Computed values

Task: estimate the r2SCAN result for Cd1 Mg2 Se5 Zn2 [I-4m2].
Answer: theoretical Eg 2.12 eV

Q: What does TASK give for Cd2 Hg1 Mg1 Se4 [I-42m]?
A: The theoretical Eg is 1.98 eV.

Q: What does HSE06 give for Gd1 Te2 [Immm]?
A: The theoretical Eg is 0.00 eV.

Task: estimate the GW (G0W0 from HSE06) result for Ag1 Au1 F4 [I4/mcm] (start: HSE06).
Answer: theoretical Eg 5.49 eV

Task: estimate the r²SCAN+rVV10 result for orthorhombic inverse perovskite Sr3SiO.
Answer: theoretical Eg 0.48 eV
In experiments on it, the optical gap is 0.84 eV (from a Tauc plot for a direct gap, at room temperature, by diffuse reflectance, on a pressed powder).

Task: estimate the HSE06 result for Ag2 Be1 Se4 Si1 [I-4].
Answer: theoretical Eg 2.48 eV

Task: estimate the HSE06 result for La1 O2 Rb1 [R-3m].
Answer: theoretical Eg 4.86 eV

Q: What does r2SCAN give for Br2 Cu3 Se1 [Imm2]?
A: The theoretical Eg is 0.00 eV.

Q: What does HSE06 give for Pr2SiO4(CN2) [P-1] (remark: 4f levels left out)?
A: The theoretical Eg is 5.10 eV.

Task: estimate the HSE06 result for ordered AlAs0.5P0.5 [P-4m2].
Answer: theoretical Eg 1.90 eV

Q: What does HSE06 give for Ba6 Hf1 O8 [Fm-3m]?
A: The theoretical Eg is 3.81 eV.

Q: What does DD-RSH-CAM with spin-orbit coupling give for Ag1 In1 Te3 Zn1 [I-42d]?
A: The theoretical Eg is 1.32 eV.